Calculated properties

CoAl (space group Pmmn, #59), (100)-oriented surface, 5.4 Å thin film by PBE => magnetic moment 0.46 μB per atom
bcc Fe (space group Im-3m) by PBEsol => magnetic moment 2.13 μB per atom; vs experiment: saturation moment per atom = 2.22 μB (magnetization)
DyLaRu6B3C (space group P-6m2, #187) by PBE => magnetic moment 0.41 μB per atom
YFeNiPt3 (space group P-6m2, #187) by PBEsol => magnetic moment 0.45 μB per atom
Fe2PtPd (space group Pmmm, #47) by LDA => magnetic moment 1.58 μB per atom
Co2Ni (space group P-3m1), (0001) surface, 18.0 Å film by vdW-DF2 => magnetic moment 1.30 μB per atom
VMo2GeSi5 (space group Cm, #8), (010)-oriented surface, 6.8 Å thin film by PBEsol => magnetic moment 0.13 μB per atom
MnFeNi2 (space group Pmmm, #47) by PBEsol (remark: not the ground state) => magnetic moment 1.21 μB per atom